- AgGa3As2Te2 [No. 115]: r²SCAN+rVV10 calculated band gap 0.32 eV
- Nb3N2 [R-3c], temperature: 300, mass of: N, mass: 56.0: Boltzmann equation in r²SCAN+rVV10, with N's mass set to 56 mean width of the phonons, as a share of their frequency, at 300 K by the Boltzmann equation in r2SCAN, with one element's mass changed 0.23 %, share of the lattice thermal conductivity that is tunnelling between modes at 300 K by the Boltzmann equation in r2SCAN, with one element's mass changed 0.59 %, share of the heat-carrying phonons' scattering that is by four-phonon collisions at 300 K by the Boltzmann equation in r2SCAN, with one element's mass changed 3.9 %, free path beyond which half of the heat is carried at 300 K by the Boltzmann equation in r2SCAN, with one element's mass changed 62.8 nm
- CuGaGeTe4(1 0 1) [No. 82]: r2SCAN surface energy 0.39 J/m²
- Co7Ir [No. 225]: r2SCAN bulk modulus 212 GPa
- kyawthuite (BiSbO4): r2SCAN density 8.29 g/cm³, energy above competing phases -72 meV/atom, cohesive energy 4.18 eV/atom
- NiTeO4 [P21/c], temperature: 300, grain: 20, mass of: Te, mass: 72.6: Boltzmann equation in the hybrid HSE06, with Te's mass set to 72.6 mean width of the phonons, as a share of their frequency, at 300 K by the Boltzmann equation in HSE06, with one element's mass changed 0.95 %, share of the lattice thermal conductivity that is tunnelling between modes at 300 K by the Boltzmann equation in HSE06, with one element's mass changed 1.52 %, share of the heat-carrying phonons' scattering that is by four-phonon collisions at 300 K by the Boltzmann equation in HSE06, with one element's mass changed 5.2 %, free path beyond which half of the heat is carried at 300 K by the Boltzmann equation in HSE06, with one element's mass changed 48.1 nm
- Y2WO6 [P2/c]: HSE06 calculated band gap 4.86 eV
- HgCd2S3 [No. 9]: TASK calculated excess of the least direct gap over the band gap in TASK 0.00 eV
- ZnSc6S4 [Cmcm]: r2SCAN density 3.71 g/cm³, energy above competing phases -9 meV/atom, cohesive energy 5.04 eV/atom, states at Fermi level 0.59 per eV per atom
- orthorhombic perovskite CaMnO3: Boltzmann equation in r²SCAN+U (remark: without scattering by spins) ratio of the best direction's lattice thermal conductivity to the worst's at 300 K by the Boltzmann equation in r2SCAN+U 1.06, lattice thermal conductivity in its worst direction at 300 K by the Boltzmann equation in r2SCAN+U 8.45 W/(m K), mean lattice thermal conductivity in r2SCAN+U at 300 K 8.77 W/(m K) [observed: thermal conductivity 3.5 W/(m K) (orthorhombic perovskite, undoped, approximate)]
- Sr5Bi2O2 [P4/mmm]: AMSET without the carriers' screening of phonons (r²SCAN's bands fitted to HSE06's, with spin-orbit coupling) mobility of electrons at 900 K by AMSET 21 cm²/(V s), peak power factor with electrons at 900 K by AMSET 3.9 μW/(cm K²), Seebeck coefficient with 10¹⁹ electrons per cm³ at 900 K by AMSET -288 μV/K, peak figure of merit with electrons at 900 K for an assumed lattice 0.29, mobility of electrons at 900 K by AMSET along the second-best axis 7 cm²/(V s), rate at which polar phonons scatter electrons in the pure crystal at 900 K 323.4 per ps
- K2BaO2(0001) [No. 164]: r²SCAN+rVV10 surface energy 0.20 J/m²
- Ca2YbO3 [No. 164]: HSE06 calculated least direct gap 1.22 eV
- Cu2MgSiSe2S2 [No. 5]: ensemble Monte Carlo (on r²SCAN's valleys corrected by HSE06) mean velocity of electrons over their first 50 nm at 100 kV/cm 2.08 10⁷ cm/s, drift velocity of electrons at 100 kV/cm 1.01 10⁷ cm/s
- BeSnSb2(1 1 0) [No. 122]: r²SCAN+rVV10 surface energy 0.81 J/m²
- SrTa8O14 [No. 55]: strained cells' stresses (r²SCAN) longitudinal modulus, as AMSET was given it 361 GPa
- Mn2AlB4 [No. 71]: r2SCAN largest atomic moment 2.37 μB, magnetisation 0.00 T, size of the spin polarisation at Fermi level 0.00 %, lead of parallel spins over the best other order -34 meV per magnetic atom
- Ni4InSb [P-6m2]: r²SCAN+rVV10 formation energy -0.08 eV per atom
- CrB-type MnB: r²SCAN+DMFT at 600 K with a fixed double counting, paramagnetic, with an assumed rate for phonons paramagnet's Seebeck coefficient at 600 K by DMFT 5 μV/K
- CaCdSn [P-62m]: r2SCAN bulk modulus 48 GPa
- LiDyO2 [No. 62]: r²SCAN0 electronic permittivity 3.25, lowest optical vibration at Γ 60 cm⁻¹, highest vibration at Γ, with the longitudinal shift 732 cm⁻¹
- orthorhombic GeS [Pnma]: HSE06, on the structure from r²SCAN+D4 electronic permittivity in HSE06 9.89 [observed: electronic permittivity 14.8 (along c)]
- CaGaO(BO3) [No. 37]: Boltzmann equation in r²SCAN share of the lattice thermal conductivity that is tunnelling between modes at 300 K by the Boltzmann equation in r2SCAN 14.24 %, ratio of the best direction's lattice thermal conductivity to the worst's at 300 K by the Boltzmann equation in r2SCAN 1.35, lattice thermal conductivity in r2SCAN at 300 K in the worst direction 2.90 W/(m K), mean width of the phonons, as a share of their frequency, at 300 K by the Boltzmann equation in r2SCAN 2.55 %, mean lattice thermal conductivity at 300 K by the Boltzmann equation in r2SCAN 3.32 W/(m K)
- BeTe [F-43m]: r2SCAN density 4.99 g/cm³, energy above competing phases -465 meV/atom, cohesive energy 3.50 eV/atom [observed: density 5.09 g/cm³, cohesive energy 661 kJ/mol (heats of formation)]
- Na6Ag7 [R-3m]: optB88-vdW net magnetic moment 0.00 μB per atom
- Cd5Ga2Se8 [No. 119]: Boltzmann equation in r²SCAN+rVV10 share of the lattice thermal conductivity that is tunnelling between modes at 300 K by the Boltzmann equation in r2SCAN 3.59 %, ratio of the best direction's lattice thermal conductivity to the worst's at 300 K by the Boltzmann equation in r2SCAN 1.20, lattice thermal conductivity in its worst direction at 300 K by the Boltzmann equation in r2SCAN 3.09 W/(m K), mean width of the phonons, as a share of their frequency, at 300 K by the Boltzmann equation in r2SCAN 1.65 %, mean lattice thermal conductivity at 300 K by the Boltzmann equation in r2SCAN 3.30 W/(m K)
- Mg3NiO4 [No. 221]: Boltzmann equation in r²SCAN+U mean width of the phonons, as a share of their frequency, in r2SCAN+U at 300 K 0.9 %
- Na2ZrSe3 [C2/m]: HSE06, on the structure from r²SCAN electronic permittivity in HSE06 6.21
- Zn2VO4 [No. 74]: r²SCAN+U, with HSE06's ε∞ highest vibration at Γ, with the longitudinal shift 786 cm⁻¹, largest principal refractive index 2.25
- beta-Ga2O3: Boltzmann equation in the hybrid HSE06 share of the lattice thermal conductivity that is tunnelling between modes at 300 K by the Boltzmann equation in HSE06 2.02 %, ratio of the best direction's lattice thermal conductivity to the worst's at 300 K by the Boltzmann equation in HSE06 1.65, lattice thermal conductivity in its worst direction at 300 K by the Boltzmann equation in HSE06 12.57 W/(m K), mean width of the phonons, as a share of their frequency, at 300 K by the Boltzmann equation in HSE06 1.42 %, mean lattice thermal conductivity at 300 K by the Boltzmann equation in HSE06 16.34 W/(m K), mean lattice thermal conductivity in HSE06 at 300 K in grains of 20 nm 5.7 W/(m K) [observed: thermal conductivity 21 W/(m K) (β)]
- Y2CSe [No. 166]: HSE06 formation energy -1.34 eV per atom
- As2TeSe2 [R3m]: HSE06 calculated least direct gap 0.93 eV